Simulation summary

zinc-blende AlP [F-43m], +2% uniaxial strain along [110]; HSE06; calculated lowest direct bandgap 4.011 eV [experiment: unstrained AlP (zincblende, F-43m): smallest direct gap = 3.62 eV (300 K, excitonic gap, photoluminescence)]
Hf3ZrCN3 [Pm-3m]; LDA; V/N 11.5 Å^3/atom
Zn4Au3NiSr2 [Amm2]; MACE-MPA-0 (machine-learned potential); isotropic aggregate VS 1.429 km s⁻¹; Debye temperature ΘD from the average sound velocity 173.4 K
SnAlCuS4 [I-4]; SevenNet-l3i5 (machine-learned potential); modulus of rigidity (Hill average) 20.81 GPa; modulus of elasticity (Hill average) 53.04 GPa; C11 54.22 GPa; C12 26.27 GPa; C13 33.41 GPa; C33 61.26 GPa
ZnCsP [P6_3/mmc]; r2SCAN (remark: without LO-TO splitting); highest-frequency Γ mode without LO–TO splitting 309 1/cm
SnHfO4 [C2/m]; PBEsol; calculated energy gap 2.76 eV
LaLuSbBi [Cm]; PBEsol; V/N 31.0 Å^3/atom
Al5As2Sb3 [Imm2]; PBEsol (remark: doubtful); static dielectric constant 12.9
RhAgRb2H6 [P-3m1], under biaxial strain of -4.5% in the (0001) plane, other dimensions fixed; r2SCAN+D3(BJ)-ATM (remark: without LO-TO splitting); highest-frequency Γ mode without LO–TO splitting 1856 1/cm
Heusler InCu2Sc, ε_biax = -2% in the (001) plane; MS-PBEl; density of electronic states g(E) within roughly 0.2 eV on either side of the Fermi level 0.353 states/eV per atom; Fermi-surface average of vF 6.192 10⁵ m/s; strain energy per atom 6.638 meV atom⁻¹; mean in-plane stress (negative in compression) -2.493 GPa
CuHg2GaSe4 [I-4]; GAM; V/N 28.2 Å^3/atom
wurtzite boron phosphide, under biaxial strain of +1.5% in the (10-10) plane, other dimensions fixed; HSE06; calculated energy gap 1.84 eV [experiment: unstrained BP (zinc blende, F-43m): band gap = 2.0 eV]
Hg3SnS4 [P-43m]; LDA (remark: without LO-TO splitting); highest-frequency Γ mode without LO–TO splitting 281 1/cm
Ga2GeSe [I-42d], at 4 GPa; PBEsol; minimum optical phonon frequency ω_min at the Γ point (imaginary modes negative) 53.94 1/cm
SnSiGe2 [Pmn21]; PET-OMat-S (machine-learned potential); V/N 25.9 Å^3/atom
monoclinic tungsten diphosphide, uniaxial ε_[100] = +3%, ε⊥ = 0; revTPSS; density of electronic states g(E) within roughly 0.2 eV on either side of the Fermi level 0.319 states/eV per atom
Bi2GaIn [I-42d]; HSE06; enthalpy of formation -0.05 eV atom⁻¹
IrNbTaTi [F-43m], ε_biax = -0.5% in the (001) plane; r2SCAN; volumetric mass density 13.29 g/cc; mean nearest-neighbour (NN) spacing 2.753 Å; smallest first-neighbour distance of niobium 2.753 Å; longest Nb–neighbour distance in the first coordination sphere 2.753 Å; lattice strain Δd/d0 of the (001) planes 0.448 %
Ta4NbW5 [P4/mmm]; HSE06; density of electronic states g(E) within roughly 0.2 eV on either side of the Fermi level 0.619 states/eV per atom
Bi2In3 [C2/m]; LDA; V/N 30.9 Å^3/atom
CuZrY [P4/nmm]; r2SCAN+D3(BJ); enthalpy of formation -0.10 eV atom⁻¹
AlTlCu2SeS3 [P1]; rev-vdW-DF2 (remark: doubtful: it includes the strain energy of another functional's geometry); ΔE_mix vs. I-4 Cu2TlAlSe4 and I-4 Cu2TlAlS4 2.387 meV atom⁻¹
BiZnK4Sb [R3m]; HSE06 (remark: doubtful: it includes the strain energy of another functional's geometry); ΔE_mix vs. R-3m K4ZnSb2 and R-3m K4ZnBi2 0.846 meV atom⁻¹
TiFeO3 [Amm2]; r2SCAN; V/N 11.7 Å^3/atom [experiment: TiFeO3 (R-3): volume = 10.53 Å³/atom (diffraction)]